Computed values

We ran MACE-MPA-0 (machine-learned potential) on PbCO4 (P4/nbm, no. 125) and found that its shear modulus (VRH average) is 18.15 GPa, its VRH Young's modulus is 49.11 GPa, its C11 is 77.12 GPa, its C12 is 48.66 GPa, its C13 is 38.64 GPa and its C33 is 96.41 GPa.

When rock-salt CdS (Fm-3m, no. 225) is calculated with WC, the shear modulus (VRH average) is 38.36 GPa, the VRH Young's modulus is 100.7 GPa, the C11 is 166.0 GPa, the C12 is 51.50 GPa, the C44 is 29.18 GPa and the ν (Hill average) is 0.313. As measured, CdS (P63mc) has a Poisson's ratio of 0.364 (isotropic average of measured elastic constants). As measured, CdS (hexagonal, P63mc) has a shear modulus of 15 GPa (293 K, polycrystal average from single-crystal data) and a Young's modulus of 42 GPa (293 K, polycrystal average from single-crystal data).

We ran EAM (force field) on PtCu5 (C2/m) and found that its shear modulus (VRH average) is 53.33 GPa and its VRH Young's modulus is 142.1 GPa.

We ran PET-MAD-S 1.6 (machine-learned potential) on Y2Se2HI (Pmm2, no. 25) and found that its shear modulus (VRH average) is 22.46 GPa and its VRH Young's modulus is 54.30 GPa.

When CaMn2Ga2 (I4/mmm, no. 139) is calculated with MACE-MPA-0 (machine-learned potential), the shear modulus (VRH average) is 27.61 GPa, the VRH Young's modulus is 72.13 GPa, the C11 is 67.85 GPa, the C12 is 50.39 GPa, the C13 is 58.62 GPa and the C33 is 113.5 GPa.

When SnSi5 (P3m1, no. 156) is calculated with SevenNet-l3i5 (machine-learned potential), the shear modulus (VRH average) is 37.04 GPa, the VRH Young's modulus is 94.27 GPa, the C11 is 122.0 GPa, the C12 is 44.60 GPa, the C13 is 40.17 GPa and the C33 is 127.7 GPa.

We ran PET-MAD-S 1.6 (machine-learned potential) on PbSiC2 (I-42d) (on the lattice of SnSiC2) and found that its shear modulus (VRH average) is 107.0 GPa, its VRH Young's modulus is 275.1 GPa, its C11 is 305.6 GPa, its C12 is 172.5 GPa, its C13 is 167.0 GPa and its C33 is 296.8 GPa.

We ran PET-OMat-S (machine-learned potential) on KYCr2O6 (P4/mmm, no. 123) and found that its shear modulus (VRH average) is 60.84 GPa, its VRH Young's modulus is 161.6 GPa, its C11 is 182.6 GPa, its C12 is 152.3 GPa, its C13 is 108.6 GPa and its C33 is 320.3 GPa.

When CuAu-ordered AlGaN2 is calculated with PET-OMat-S (machine-learned potential), the shear modulus (VRH average) is 115.2 GPa, the VRH Young's modulus is 285.0 GPa, the C11 is 367.5 GPa, the C12 is 41.14 GPa, the C13 is 133.4 GPa and the C33 is 270.9 GPa.

We ran MACE-MPA-0 (machine-learned potential) on ScPb2NbO6 (Amm2, no. 38) and found that its shear modulus (VRH average) is 44.23 GPa, its VRH Young's modulus is 114.5 GPa, its ν (Hill average) is 0.294, its longitudinal sound speed in the polycrystalline material is 4.526 km s⁻¹, its polycrystalline transverse sound velocity is 2.444 km s⁻¹ and its Debye temperature from elastic constants is 332.8 K.

We ran SevenNet-0 (machine-learned potential) on Mg2SSe (P-4m2, no. 115) and found that its shear modulus (VRH average) is 18.57 GPa, its VRH Young's modulus is 49.49 GPa, its C11 is 79.37 GPa, its C12 is 25.22 GPa, its C13 is 42.13 GPa and its C33 is 66.58 GPa.

When Ru4GeSi3 (Pm) is calculated with SevenNet-l3i5 (machine-learned potential), the shear modulus (VRH average) is 70.27 GPa and the VRH Young's modulus is 189.2 GPa.